Computed values

At the PBEsol level, tetragonal SrAgSF [P4/nmm, #129] (-2.4% uniaxial strain along [001]) (remark: doubtful) shows a static relative permittivity of 17.8. According to r2SCAN, layered hexagonal AlN [P63/mmc, #194] (+1.5% biaxial strain in the (10-10) plane) has a static relative permittivity of 45.4. Experimentally, unstrained AlN (P63mc) has a static permittivity of 8.7 (at 10 GHz). At the PBE+D3(BJ) level, rhombohedral CdCl2 [R-3m, #166] (+1% biaxial strain in the (0001) plane) shows a static relative permittivity of 7.2. At the PBE level, scheelite-type KO4I shows a static relative permittivity of 6.4. As measured, KO4I (I41/a) has a static permittivity of 5.09 (scheelite structure, polycrystal, 298 K). At the PBEsol level, tetragonal NaScO2 [I41/amd, #141] (at 6 GPa) (remark: doubtful) shows a static relative permittivity of 26.1. At the PBEsol level, Zn2SeS [P3m1] (-2% uniaxial strain along [11-20]) shows a static relative permittivity of 9.4. According to PBE, Ge5SiN8 [I-4] (+4.5% shear strain between [100] and [001]) has a static relative permittivity of 11.8. At the PBEsol level, Ruddlesden-Popper Ba2SnO4 (-3% biaxial strain in the (110) plane) shows a static relative permittivity of 18.5. At the PBE level, α-quartz SiO2 (-0.8% biaxial strain in the (0001) plane) shows a static relative permittivity of 4.6. As measured, unstrained SiO2 (quartz, P3121) has a static permittivity of 4.68 (single crystal). At the PBEsol level, monoclinic Ca2VN3 [C2/c, #15] (at 2 GPa) shows a static relative permittivity of 16.8. According to PBE+D3(BJ), trigonal KAgBr2 [P-3m1, #164] has a static relative permittivity of 8.0. At the PBE level, wurtzite ZnTe [P63mc, #186] (remark: doubtful) shows a static relative permittivity of 11.5. Experimentally, ZnTe (zincblende, F-43m) has a static permittivity of 10.4. According to PBE, PbFCl-type CaFCl has a static relative permittivity of 12.0. At the PBEsol level, Mg3SeTe2 [P3m1] (+1% biaxial strain in the (0001) plane, other dimensions held) shows a static relative permittivity of 8.0. At the PBE level, chlorargyrite (AgCl) shows a static relative permittivity of 15.4. Experiment gives AgCl (Fm-3m) a static permittivity of 11.2 (298 K, at 1 MHz). According to PBEsol, monoclinic Sn2GeSiO8 [P2/m, #10] (-2% biaxial strain in the (001) plane) has a static relative permittivity of 12.8. According to PBE+D3(BJ), HfZrS4 [P-3m1] (+4.5% biaxial strain in the (0001) plane) (remark: doubtful) has a static relative permittivity of 37.3. According to PBEsol, tetragonal HfZrO4 [P-4m2, #115] has a static relative permittivity of 55.3. When Hf0.5Zr0.5O2 (orthorhombic Pca2_1 (ferroelectric), Pca21) is measured, the static permittivity is 32 (film, 10 nm, 300 K, capacitance-electric field measurement). According to r2SCAN+D3(BJ), CdS [P63mc] has a static relative permittivity of 8.8. When CdS (hexagonal, P63mc) is measured, the static permittivity is 8.9 (single crystal). At the PBE+D3(BJ) level, monoclinic TiCl4 [P2/c, #13] (on the lattice of HfCl4) shows a static relative permittivity of 6.8. According to PBEsol, fluorite-type BaCl2 (+1.5% uniaxial strain along [001]) has a static relative permittivity of 7.6. In experiments on unstrained BaCl2 (Pnma), the static permittivity is 9.81 (298 K). At the LDA level, trigonal LaYO3 [P3m1, #156] shows a static relative permittivity of 20.3. In the lab, LaYO3 (Pnma) shows a static permittivity of 29 (film, La2O3 and Y2O3 combined 1:1). According to PBEsol, Mg3PAs [Pmm2] (+3% biaxial strain in the (001) plane) (remark: doubtful) has a static relative permittivity of 14.5. According to PBEsol, Rb4HCl3 [P4/mmm] has a static relative permittivity of 8.9. At the PBE+D3(BJ) level, tetragonal Ge2CO2 [I-4m2, #119] shows a static relative permittivity of 9.1. According to PBE, trigonal GaAlAs2 [P3m1, #156] (remark: doubtful) has a static relative permittivity of 14.0. At the LDA+U level, cubic perovskite RbCdF3 shows a static relative permittivity of 19.6. At the PBEsol level, orthorhombic MgInGaO4 [Imma, #74] shows a static relative permittivity of 10.4. At the PBEsol level, tetragonal MgTa2O6 [P42/mnm, #136] shows a static relative permittivity of 30.1. Experimentally, it has a static permittivity of 28 (powder, microwave dielectric measurement). According to PBEsol, zircon-type LaPO4 has a static relative permittivity of 10.3. In experiments on LaPO4 (P21/c), the static permittivity is 11.1 (ceramic, at microwave frequency). At the r2SCAN level, Mg3ZnO4 [Pm-3m] shows a static relative permittivity of 12.3. According to PBE, orthorhombic Sn3SiO8 [Cmmm, #65] (+2% uniaxial strain along [001]) (remark: doubtful) has a static relative permittivity of 14.3.